DFT results

orthorhombic Co2FeAl intermetallic [Cmmm], ordered Cmmm structure with 50% unlike-atom pairs
functional: MS2
calculated energy band gap: 0.00 eV

sarcopside Fe3P2O8 [P21/c]
functional: PBE+U
cell volume per atom: 12.1 Å^3/atom
observed: volume = 11.48 Å³/atom (10 K, diffraction)

TiWN [Cmmm]
functional: DFT (PBE)
E_f: -0.71 eV atom⁻¹

tetragonal BaFe2PAs [I4mm]
functional: DFT (PBE)
remark: doubtful: it includes the strain energy of another functional's geometry
E_f: -0.64 eV atom⁻¹

alpha-BeI2 [Ibam], +1.6% uniaxial strain along [001]
functional: MACE-MPA-0+D3(BJ) (machine-learned potential)
strain energy: 0.825 meV atom⁻¹
σ (uniaxial, tension positive): 0.501 GPa

cubic barium zirconium tin oxide Ba2ZrSnO6 [Fm-3m]
functional: r2SCAN meta-GGA
cell volume per atom: 14.5 Å^3/atom

hexagonal Ge2SiC [P-6m2], under 0.5 GPa
functional: rev-vdW-DF2
cell volume per atom: 21.0 Å^3/atom

GeSiO4 [C2]
functional: HSE06 hybrid DFT
calculated lowest direct bandgap: 6.250 eV

Zr2Ti4NbN7 [R-3m], at 12 GPa
functional: DFT (PBE)
calculated energy band gap: 0.00 eV

tetragonal Cs2Pb2Cl3I3 [P-4m2]
functional: DFT (PBE)
E_f: -1.31 eV atom⁻¹

tetragonal copper zinc carbide CuZn7C2 [P4/mmm]
functional: AM05
remark: doubtful
electronic DOS g(EF): 0.326 states/eV per atom

cadmium monoxide (CdO), nanosheet, isotropic in-plane strain of +2.4%
functional: HSE06 hybrid DFT
conduction band minimum below the vacuum level: 4.26 eV

cubic rubidium tribromoplumbate
functional: SCAN
reciprocal of the direction-averaged inverse hole effective mass: 0.160 m0

tetragonal barium zirconium titanium oxide Ba2ZrTiO6 [P4/mmm], under uniaxial strain of +0.8% in the [001] direction
functional: DFT (PBEsol)
cell volume per atom: 13.7 Å^3/atom

HfZrO4 [P-4m2]
functional: DFT (PBEsol)
calculated energy band gap: 4.13 eV

tetragonal barium magnesium tin oxide BaMgSn2O6 [P4/mmm]
functional: r2SCAN meta-GGA
mass density: 6.150 g/cm³
⟨dNN⟩: 2.191 Å
length of lattice vector a: 5.751 Å
unit cell dimension c: 4.041 Å
average Mg-site bond length (12 nearest neighbors): 2.834 Å

cubic ScRuZn2 intermetallic [Fm-3m]
functional: r2SCAN meta-GGA
cell volume per atom: 15.1 Å^3/atom

MgFeO2 [R-3m], +0.8% biaxial strain in the (0001) plane
functional: DFT (PBEsol)
calculated energy band gap: 0.00 eV

Ti2Sn2S7Se [P3m1], +1.2% uniaxial strain along [1-100]
functional: PBE+D3(BJ)
average lateral strain: -0.258 %

cubic titanium osmium telluride TiOsTe [F-43m]
functional: DFT (PBE)
G_Hill: 60.45 GPa
VRH Young's modulus: 161.0 GPa
elastic modulus C11: 238.7 GPa
elastic modulus C12: 120.2 GPa
elastic modulus C44: 61.29 GPa

orthorhombic Au4SSe [Amm2]
functional: HSE03
calculated energy band gap: 0.90 eV

trigonal Mg3Zn2CdS3Se3 [P31m], under uniaxial strain of +2.4% in the [0001] direction
functional: PET-OMAD-S (machine-learned potential)
strain energy: 2.693 meV atom⁻¹
σ (uniaxial, tension positive): 1.612 GPa

tetragonal sodium lanthanum ruthenium oxide NaLaRu2O6 [I-42m], under biaxial strain of +0.8% in the (001) plane
functional: SevenNet-0 (machine-learned potential)
strain energy: 0.751 meV atom⁻¹
half-trace of the in-plane stress tensor (compression negative): 1.251 GPa

TaWS2Se2, nanosheet
functional: DFT (PBEsol)
electronic density of states near the Fermi level (within about 0.2 eV): 0.483 states/eV per atom

Pb4S2SeTe [R3m]
functional: DFT (PBEsol)
remark: doubtful: it includes the strain energy of another functional's geometry
E_f: -0.55 eV atom⁻¹

CdCl2-type nickel dichloride, under 1.5 GPa
functional: LDA+U
net magnetization: 0.67 μB per atom

rhombohedral chromium manganese chloride CrMnCl6 [R3]
functional: rev-vdW-DF2
electronic density of states near the Fermi level (within about 0.2 eV): 0.668 states/eV per atom
spin polarisation in the vicinity of the Fermi level: 99.98 %
maximum local spin moment: 3.591 μ_B

tetragonal RuNi2AgAl4 intermetallic [P4/mmm]
functional: DFT-LDA
electronic density of states near the Fermi level (within about 0.2 eV): 0.463 states/eV per atom

cubic iron nickel oxide FeNiO2 [Fd-3m]
functional: DFT-LDA
remark: not the ground state
net magnetization: 1.48 μB per atom

monoclinic potassium silver selenide KAg3Se2 [C2/m], under biaxial strain of +1.5% in the (010) plane
functional: DFT (PBE)
cell volume per atom: 25.4 Å^3/atom
observed: unstrained KAg3Se2 (C2/m): volume = 23.98 Å³/atom (diffraction)

rhombohedral RuCo3GeSi3 [R3]
functional: DFT (PBEsol)
electronic density of states near the Fermi level (within about 0.2 eV): 0.608 states/eV per atom
spin polarisation in the vicinity of the Fermi level: -40.89 %
maximum local spin moment: 0.261 μ_B

cubic trimanganese silicide (Mn3Si) [Pm-3m]
functional: LAK
net magnetization: 2.73 μB per atom